Computed values

When CeAg2Ga2 (space group I4/mmm) (on the lattice of CeIr2Ga2) is calculated with PBEsol, the theoretical band gap is 0.0 eV.

When niobium pentoxide (space group I4/mmm) (external pressure of 7.5 GPa) is calculated with LDA, the theoretical band gap is 1.1 eV. Experiment gives Nb2O5 (U3O8 type) at ambient pressure a band gap of 3.3 eV.

When MgZnGe2O6 (space group R3) ((0001)-plane biaxial strain: +2%) is calculated with HSE06@PBE, the theoretical band gap is 4.5 eV.

We ran PBE0+D3(BJ) on ZrSiO4 (space group P21/c) (on the lattice of GeSiO4) and found that its theoretical band gap is 5.7 eV. As measured, unstrained ZrSiO4 (I41/amd) has a band gap of 7.1 eV (estimate from synchrotron-excited luminescence spectra).

When lithium zinc antimonide (space group P63mc) is calculated with LDA, the theoretical band gap is 0.4 eV.

We ran PBEsol on zirconium cobalt hydride (space group Cmcm) and found that its theoretical band gap is 0.0 eV.

We ran optB88-vdW on chromium sulfide bromide (space group Pmmn) (collinear AFM, moments changing sign from one (110) plane to the next) and found that its theoretical band gap is 1.0 eV. As measured, CrSBr (Pmmn) has an optical gap of 1.37 eV (20 K, exciton resonance from polarised reflectance).

When an atomically thin sheet of tungsten molybdenum sulfide (WMo2S6) is calculated with GFN1-xTB (tight binding), the theoretical band gap is 1.4 eV.

We ran PBE0+D3(BJ) on HfPtS4 (space group P2/m) and found that its theoretical band gap is 2.0 eV.

We ran HSE06@PBE on K2ReI6 (space group Fm-3m) (remark: not the ground state) and found that its theoretical band gap is 2.0 eV.

When lithium indium diselenide (space group I4/mcm) is calculated with LDA, the theoretical band gap is 1.1 eV. As measured, LiInSe2 (Pna21) has a band gap of 2.85 eV.

We ran HSE06@PBE on ordered Hf0.75Zr0.25O2 (space group P-42m) ((001)-plane biaxial strain: -2.25%) (remark: doubtful: the step to a band edge, which was taken from another method's bands, may not hold here) and found that its theoretical band gap is 6.5 eV.

We ran PBEsol on CdCu3SnSiO8 (space group R3m) ((0001)-plane biaxial strain: -3%) and found that its theoretical band gap is 0.2 eV.

We ran LDA on ordered Cd0.5Zn0.5O (space group P3m1) and found that its theoretical band gap is 0.0 eV.

We ran r2SCAN on the Ti-Ta-Nb-Ru compound Ti2TaNbRu4 (space group P4/mmm) (+1% uniaxial deformation along [110]) and found that its theoretical band gap is 0.0 eV.

When cobalt palladium nickel silicide (CoPdNi2Si8) (space group Cm) is calculated with rev-vdW-DF2, the theoretical band gap is 0.0 eV.

When germanium disulfide-II ((110)-plane biaxial strain: -1.5%) is calculated with PBE+D3(BJ), the theoretical band gap is 2.2 eV. Experimentally, unstrained GeS2 (amorphous) has an optical gap of 3.2 eV (298 K, approximate).

We ran HSE06@PBE on germanium nitride (space group I-43d) and found that its theoretical band gap is 3.0 eV.

When Ba3SrTaNbSe9 (space group P3m1) is calculated with PBE (remark: doubtful: so small a gap may close between the k-points), the theoretical band gap is 0.0 eV.

We ran HSE06 on YCrO3 (space group Pnma) (remark: not the ground state) and found that its theoretical band gap is 4.1 eV.

We ran PBE+D3(BJ) on strontium calcium zinc arsenide (SrCa3Zn2As4) (space group Amm2) and found that its theoretical band gap is 0.2 eV.

When Co2GeSi (space group P21) (+2% uniaxial strain along [100]) is calculated with LDA, the theoretical band gap is 0.0 eV.

We ran LDA on potassium phosphide (space group P63/mmc) (sheared by +3.6% between the [1-100] and [0001] axes) and found that its theoretical band gap is 0.3 eV.

When lithium bismuth chloride (Li2BiCl5) (space group I4/m) is calculated with HSE06@PBE, the theoretical band gap is 3.0 eV.

We ran PBE on TcN (space group F-43m) and found that its theoretical band gap is 0.0 eV.

We ran WC on sodium gallium telluride (NaGaTe2) (space group I4/mcm) (remark: doubtful: the gap is so narrow that the bands may be crossed or inverted) and found that its theoretical band gap is 0.0 eV.

We ran PBE on silica (space group Pna21) and found that its theoretical band gap is 5.7 eV. Measurements on SiO2 (phase not stated) find a band gap of 8.8 eV.

We ran PBEsol on Cd2WMoO8 (space group P2) (-1.2% uniaxial strain along [001]) and found that its theoretical band gap is 2.5 eV.

When the Be-Mn compound Be12Mn (space group I4/mmm) is calculated with WC, the theoretical band gap is 0.0 eV.

When ordered In0.25Al0.75N (space group P3m1) is calculated with GW (G₀W₀@PBE), the theoretical band gap is 2.4 eV.

We ran r2SCAN on zirconium titanium nitride (Zr3Ti4N7) (space group C2/m) and found that its theoretical band gap is 0.0 eV.

When BiSbTe3 (space group Cm) is calculated with HSE06, the theoretical band gap is 0.3 eV.